zinc germanium nitride (ZnGeN2) (No. 156) (under uniaxial strain of +0.8% in the [11-20] direction) was studied in PET-OMAD-S (machine-learned potential), where its lowest optical phonon frequency at Γ (imaginary shown as negative) equals 120.0 cm⁻¹.
Within HSE06@PBE, BP (P-6m2) (-2% biaxial strain in the (0001) plane) is found to have a calculated lowest direct bandgap of 1.147 eV. Experiment gives BP (F-43m) a smallest direct gap of 4.25 eV (film, photo- and electroreflectance).
AlVHf3Si3 (No. 6) (under uniaxial strain of +3.6% in the [010] direction) was studied in PBEsol, where its near-Fermi-level density of states (DOS, window half-width ≈ 0.2 eV) equals 0.352 states/eV per atom, its ΔE vs. the undeformed cell equals 11.16 meV per atom and its uniaxial stress (tension positive) equals 6.104 GPa.
SbScO3 (No. 99) was studied in r²SCAN (remark: doubtful: it includes the strain energy of another functional's geometry), where its formation energy from the elements equals -2.40 eV per atom.
Within PBEsol, Zn3MgO4 (No. 156) ((11-20) plane strained biaxially by +1%) is found to have a harmonic mean of the directional hole effective masses of 0.611 mₑ, a ΔE vs. the undeformed cell of 1.245 meV per atom and an avg. in-plane stress (+ = tension) of 1.846 GPa.
Al3AsSb2 (No. 156) was studied in PBE, where its Debye temperature from elastic constants equals 303.1 K.
Within r²SCAN, tetragonal lead titanate is found to have a calculated band-gap energy of 2.15 eV.
Within GW (G₀W₀@PBE), Ga2InPAs2 (No. 44) is found to have a calculated lowest direct bandgap of 1.201 eV.
hexagonal diamond silicon was studied in PBEsol, where its Debye temperature from elastic constants equals 620.4 K. In the lab, Si (phase not stated) shows a Debye temperature of 625 K (100 to 300 K, calorimetric, chosen to fit specific heat at 100-300 K).
RuTiTe (No. 216) (at the lattice parameters of TiFeTe) was studied in PBEsol, where its Poisson's ratio (Voigt–Reuss–Hill average) equals 0.382, its aggregate compressional wave velocity VP equals 6.320 km/s, its transverse elastic wave velocity in the polycrystal equals 2.763 km/s and its Debye temperature from elastic constants equals 366.1 K.
Ge2Si (Imm2) was studied in PBEsol, where its average volume per atom equals 22.5 Å³ per atom.
Within PBE, yttrium sesquichloride (Y2Cl3) (No. 12) is found to have an average volume per atom of 27.1 Å³ per atom.
Zn3HgTe4 (No. 156) ((11-20) plane strained biaxially by +3%) was studied in PBEsol, where its average volume per atom equals 30.6 Å³ per atom.
Within AM05, theta-alumina is found to have an average volume per atom of 9.5 Å³ per atom. As measured, Al2O3 (C2/m) has a volume of 9.37 Å³/atom (diffraction).
PbBeSSe (No. 160) was studied in PBE (remark: doubtful: it relaxed to a cell whose proportions differ from the given one's by over 8%), where its harmonic mean of the directional hole effective masses equals 0.396 mₑ.
A two-dimensional (2D) nanosheet of HfSTe (ε_biax = -1% in plane) was studied in PBEsol, where its calculated band-gap energy equals 0.00 eV.